1. TlCuPSe3 (#14): HSE06 calculated minimum direct energy gap 2.51 eV, calculated Eg^SOC 2.14 eV, calculated minimum vertical band gap in the presence of SOC 2.14 eV
2. Hg2TeO4 (C2/c): HSE06 calculated minimum direct energy gap 2.73 eV, calculated Eg^SOC 2.65 eV, calculated minimum vertical band gap in the presence of SOC 2.76 eV
3. SiO2 (#20): HSE06 calculated minimum direct energy gap 7.49 eV, calculated Eg^SOC 7.49 eV; vs experiment: SiO2 (P42/mnm): optical gap = 8.75 eV (single crystal, 290 K, optical absorption threshold); SiO2 (amorphous): band gap = 8.9 eV (approximate)
4. Na2Ca3PaS6 (#12): r²SCAN calculated minimum direct energy gap 0.86 eV, calculated Eg^SOC 0.69 eV
5. AgAuIn2O4 (#187): HSE06 calculated minimum direct energy gap 2.20 eV, calculated Eg^SOC 0.59 eV, calculated minimum vertical band gap in the presence of SOC 1.94 eV
6. NaTiGe(PO4)3 (#148): HSE06 calculated minimum direct energy gap 4.93 eV, calculated Eg^SOC 4.92 eV
7. C21H21ClO3Sn (R3): HSE06 calculated minimum direct energy gap 4.39 eV, calculated Eg^SOC 4.35 eV, calculated minimum vertical band gap in the presence of SOC 4.39 eV
8. CsAuCl4 (#15): HSE06 calculated minimum direct energy gap 3.08 eV, calculated Eg^SOC 3.02 eV, calculated minimum vertical band gap in the presence of SOC 3.07 eV